First-principles data

According to HSE06 hybrid DFT, monoclinic BaCa₅O₆ (C2/m, no. 12) (-1.5% biaxial strain in the (001) plane) has an atomic volume of 14.8 Å³ per atom.
At the r2SCAN meta-GGA level, Li2TaO3 (Immm) shows an atomic volume of 9.1 Å³ per atom.
When V3B4 (Immm) at ambient pressure is measured, the volume is 8.52 Å³/atom (diffraction). According to r2SCAN meta-GGA, V3B4 (Immm) (at 6 GPa) has an atomic volume of 8.3 Å³ per atom.
Experiment gives PdSi (Pnma) at ambient pressure a volume of 14.51 Å³/atom (diffraction). According to PET-MAD-S 1.6 (machine-learned potential), hexagonal PdSi (P6₃/mmc, no. 194) (at 3 GPa) has an atomic volume of 15.3 Å³ per atom.
At the SevenNet-l3i5 (machine-learned potential) level, monoclinic Ta₂Nb₂CN₃ (Cm, no. 8) (-3% uniaxial strain along [100]) shows an atomic volume of 10.8 Å³ per atom.
At the r2SCAN meta-GGA level, orthorhombic Au₃Cu₃Ga₂ (Pmmm, no. 47) shows an atomic volume of 14.7 Å³ per atom.
As measured, Cu2CdGeS4 (Pmn21) at ambient pressure has a volume of 19.85 Å³/atom (diffraction). According to HSE06 hybrid DFT, orthorhombic Cu₂CdGeS₄ (Pmn2₁, no. 31) (at 12 GPa) has an atomic volume of 17.7 Å³ per atom.
At the PET-OMat-S (machine-learned potential) level, tetragonal Ti₈NiZn₃ (P4/mmm, no. 123) shows an atomic volume of 15.9 Å³ per atom.
At the DFT (PBEsol) level, MgHg2S3 (Cc) (+1.2% uniaxial strain along [010]) shows an atomic volume of 24.5 Å³ per atom.
As measured, CH7N7O4 (Pc) at ambient pressure has a volume of 9.59 Å³/atom (293 K, diffraction). According to PET-OMAD-S+D3(BJ) (machine-learned potential), monoclinic CH₇N₇O₄ (Pc, no. 7) (at 4 GPa) has an atomic volume of 7.6 Å³ per atom.
At the SevenNet-l3i5 (machine-learned potential) level, tetragonal MnNi₆In (P4/mmm, no. 123) shows an atomic volume of 11.9 Å³ per atom.
According to PET-OMat-S (machine-learned potential), tetragonal Mn₈Al (I4/mmm, no. 139) has an atomic volume of 11.4 Å³ per atom.
At the DFT (PBEsol) level, tetragonal Ti₄Ir₂Co₄NiPtAl₄ (I4̄2m, no. 121) (+1% uniaxial strain along [001]) shows an atomic volume of 13.0 Å³ per atom.
At the DFT (PBEsol) level, tetragonal Pb₃CdSe₄ (I4/mmm, no. 139) shows an atomic volume of 27.0 Å³ per atom.
At the DFT (PBEsol) level, MgBePb2P4 (I-4) shows an atomic volume of 23.2 Å³ per atom.
According to r²SCAN+rVV10, Ta2Ni12Si7 (P-3) has an atomic volume of 11.7 Å³ per atom.
In the lab, InNbO4 (P2/c) shows a volume of 11.96 Å³/atom (diffraction). According to r2SCAN meta-GGA, triclinic InNbO₄ (P1̄, no. 2) has an atomic volume of 11.6 Å³ per atom.
According to rev-vdW-DF2, trigonal Sb₃Ga₃N₅As (P3m1, no. 156) (at 2 GPa) has an atomic volume of 16.8 Å³ per atom.
According to HSE06 hybrid DFT, monoclinic Na₂PbI₄ (P2/m, no. 10) has an atomic volume of 39.8 Å³ per atom.
At the r2SCAN meta-GGA level, rhombohedral ZnFeCr₃AlSe₈ (R3m, no. 160) (remark: not the ground state) shows an atomic volume of 20.9 Å³ per atom.
According to SevenNet-l3i5 (machine-learned potential), trigonal LaTiPt₂Ge₂ (P3̄m1, no. 164) has an atomic volume of 19.5 Å³ per atom.
At the MS-PBEl level, CdGaSbTe (R3m) shows an atomic volume of 32.2 Å³ per atom.
At the DFT (PBEsol) level, monoclinic CoSnBiSb (Pm, no. 6) shows an atomic volume of 29.0 Å³ per atom.
At the BEEF-vdW level, Sc2MnCuSi4 (Amm2) (-1.2% biaxial strain in the (001) plane) shows an atomic volume of 14.3 Å³ per atom.
According to DFT (PBEsol), Ca3Au2Zn2Sb4 (P-3m1) has an atomic volume of 24.9 Å³ per atom.
At the r²SCAN+D3(BJ) level, hexagonal Kr (P6₃/mmc, no. 194) (at 1 GPa) shows an atomic volume of 39.0 Å³ per atom.
According to r2SCAN meta-GGA, Sr4Li3AgTe4F4 (I-42m) has an atomic volume of 22.3 Å³ per atom.
At the MACE-MPA-0 (machine-learned potential) level, monoclinic Ru₃OsTe₄Se₄ (C2/m, no. 12) (-0.75% uniaxial strain along [100]) shows an atomic volume of 21.3 Å³ per atom.
When C6H18BGaO (P21/c) at ambient pressure is measured, the volume is 9.26 Å³/atom (190 K, diffraction). At the r²SCAN+D3(BJ)-ATM level, C6H18BGaO (P21/c) (at 2 GPa) shows an atomic volume of 7.4 Å³ per atom.
At the DFT (PBEsol) level, cubic CoNiAs (F4̄3m, no. 216) shows an atomic volume of 12.8 Å³ per atom.
In experiments on BaCrO4 (Pnma), the volume is 15.38 Å³/atom (diffraction). According to DFT (PBEsol), BaCrO4 (Pnma) has an atomic volume of 15.0 Å³ per atom.
At the DFT (PBEsol) level, BiPTe2S4 (P1) (at 8 GPa) shows an atomic volume of 20.7 Å³ per atom.